Computed values

Within GW (G0W0 from r2SCAN), C28H32ZnO9 (No. 5) is found to have a theoretical E_g (direct) of 5.045 eV.
Within r2SCANh, RbBi2NbSe6 (No. 12) (remark: doubtful) is found to have a theoretical E_g (direct) of 0.793 eV.
Within rev-vdW-DF2, CdI2-type silicon disulfide (at 8 GPa) is found to have a theoretical E_g (direct) of 2.022 eV.
Within DFT-HSE06, CdHg2ZnTe4 (No. 82) (-1.6% biaxial strain in the (001) plane) is found to have a theoretical E_g (direct) of 0.801 eV, a strain energy E_s of 2.755 meV per atom and a mean in-plane stress σ_∥ (positive = tensile) of -0.790 GPa.
BaSrCa2Zn2N4 (No. 38) was studied in DFT-r2SCAN, where its theoretical E_g (direct) equals 0.854 eV.
As measured, ZnTe (P63mc) has a band gap of 2.3 eV (nanostructure, micro-photoluminescence of single nanowires at room temperature). Within DFT-HSE06, wurtzite zinc telluride (No. 186) is found to have a theoretical E_g (direct) of 2.417 eV.
KRbLa2O4 (No. 187) was studied in evGW@r2SCAN, where its theoretical E_g (direct) equals 6.228 eV.
Within r2SCAN+SOC, Ga3AlBP5 (No. 160) is found to have a theoretical E_g (direct) of 1.001 eV.
Within DFT-r2SCAN, LaAgSbF (No. 129) (-2% uniaxial strain along [001]) (remark: doubtful: the gap is so narrow that the bands may be crossed or inverted) is found to have a theoretical E_g (direct) of 0.179 eV.
MgCd6S7 (R3m) was studied in optB88-vdW, where its theoretical E_g (direct) equals 1.351 eV.
hemusite (Cu6SnMoS8) (at 6 GPa) was studied in DFT-HSE06, where its theoretical E_g (direct) equals 1.992 eV and its harmonic mean of the directional hole effective masses equals 0.539 m0.
Within DFT (LDA), dimorphite (tetraarsenic trisulfide) (No. 62) (+1% biaxial strain in the (001) plane, other dimensions held) is found to have a theoretical E_g (direct) of 2.060 eV.
C2Br3N (No. 14) (at 1.5 GPa) was studied in evGW0@PBEsol, where its theoretical E_g (direct) equals 6.034 eV.
BaBF5 (No. 31) was studied in DFT-PBEsol, where its theoretical E_g (direct) equals 7.819 eV.
Ba2Al2O5 (P4/mmm) was studied in DFT-r2SCAN, where its theoretical E_g (direct) equals 1.525 eV.
Within DD-r2SCANH, HfZrMo4O16 (No. 12) is found to have a theoretical E_g (direct) of 5.230 eV.
cyclododecasulfur (sulfur) (+1.6% biaxial strain in the (010) plane) was studied in HSE06+D3(BJ), where its theoretical E_g (direct) equals 3.392 eV.
Within B1WC, GaAlN2 (No. 186) is found to have a theoretical E_g (direct) of 3.863 eV.
Within DD-r2SCANH, C6H12P2O8 (No. 2) is found to have a theoretical E_g (direct) of 5.294 eV.
sulvanite copper niobium sulfide was studied in evGW@r2SCAN (remark: doubtful: the step to a band edge, which was taken from another method's bands, may not hold here), where its theoretical E_g (direct) equals 3.175 eV.
C6H5IN2 (No. 2) was studied in DD-RSH-CAM, where its theoretical E_g (direct) equals 3.479 eV.
Within PBE0, AlB2P2Sb (No. 156) is found to have a theoretical E_g (direct) of 1.968 eV.
Within DFT-HSE06, Nb4Fe4Ru4Al3Ga (No. 215) is found to have a theoretical E_g (direct) of 0.824 eV.
La2YBiO4Te2 (No. 38) was studied in DFT-HSE06, where its theoretical E_g (direct) equals 2.063 eV.
Within DFT-PBEsol, PbCd2STe2 (No. 44) (+0.5% biaxial strain in the (001) plane) is found to have a theoretical E_g (direct) of 1.217 eV.
Within rVV10, CClN (No. 107) is found to have a theoretical E_g (direct) of 5.182 eV.
Within PBEsol+U, Cd5HgSTe5 (Pmm2) is found to have a theoretical E_g (direct) of 0.193 eV.
Within DFT-HSE06, Cd4HgSe2Te3 (No. 160) (+1.2% uniaxial strain along [11-20]) is found to have a theoretical E_g (direct) of 0.701 eV, a strain energy E_s of 0.557 meV per atom and an axial stress under uniaxial loading (tensile positive) of 0.520 GPa.
Within HSE12, Cu4Ge2TeSSe4 (Cm) (-2% biaxial strain in the (010) plane) is found to have a theoretical E_g (direct) of 1.315 eV.
Within HSE06+D3(BJ), C6H12N4O8Sn (No. 2) is found to have a theoretical E_g (direct) of 4.113 eV.
β-molybdenum disilicide (-1.5% uniaxial strain along [11-20]) was studied in DFT-HSE06, where its theoretical E_g (direct) equals 1.121 eV, its 50th-percentile optical transition energy equals 4.287 eV, its strain energy E_s equals 4.143 meV per atom and its axial stress under uniaxial loading (tensile positive) equals -6.626 GPa.
Experimentally, unstrained ZnV2O6 (C2/m) has a smallest direct gap of 2.6 eV (powder, diffuse reflectance). Within optB86b-vdW, zinc metavanadate (ZnV2O6) (No. 5) (-1% uniaxial strain along [100]) is found to have a theoretical E_g (direct) of 2.556 eV.